formula	symmetry	system	method	remark	result	experiment
F6 Hg1 In1 Rb1	P312	-	PBEsol	-	formation enthalpy -2.23 eV atom⁻¹	-
O6 Ru1 Sc1 Sr2	Fm-3m	-	PBEsol	not the ground state	cell volume per atom 12.5 Å³/atom	-
Al1 Mo2 Ru3	P4/mmm	-	PBEsol	-	softest optical mode frequency at q = 0 (negative if unstable) 105.6 1/cm	-
Al1 F6 Li1 Rb2	Fm-3m	-	r2SCAN	-	formation enthalpy -3.48 eV atom⁻¹	-
Cu1 Mn2 Mo1 O6	R3	-	r2SCAN	doubtful; without LO-TO splitting	highest phonon wavenumber at q = 0 (without LO–TO splitting) 659 1/cm	-
La4O4TeS	Cmmm	-	PET-MAD-S 1.6 (machine-learned potential)	-	cell volume per atom 21.0 Å³/atom	-
Ge7 Si1	P-4m2	external pressure of 2 GPa	LDA	without LO-TO splitting	highest phonon wavenumber at q = 0 (without LO–TO splitting) 406 1/cm	-
CsRb2Na3Sb2	R-3m	-	PBEsol	-	formation enthalpy -0.37 eV atom⁻¹	-
ZrTi2CdIn2	I4/mmm	-	HSE06	-	calculated bandgap energy 0.00 eV	-
B-V2O5	C2/c	-	r2SCAN+D3(BJ)-ATM	-	cell volume per atom 10.1 Å³/atom	V2O5 (Pmmn): volume 12.65 Å³/atom (diffraction)
Hf4AuC2S	P-6m2	-	PBEsol	without LO-TO splitting	highest phonon wavenumber at q = 0 (without LO–TO splitting) 588 1/cm	-
Ca2BiBr	R-3m	+2% uniaxial strain along [0001], other dimensions held	PBEsol	-	softest optical mode frequency at q = 0 (negative if unstable) 37.10 1/cm	-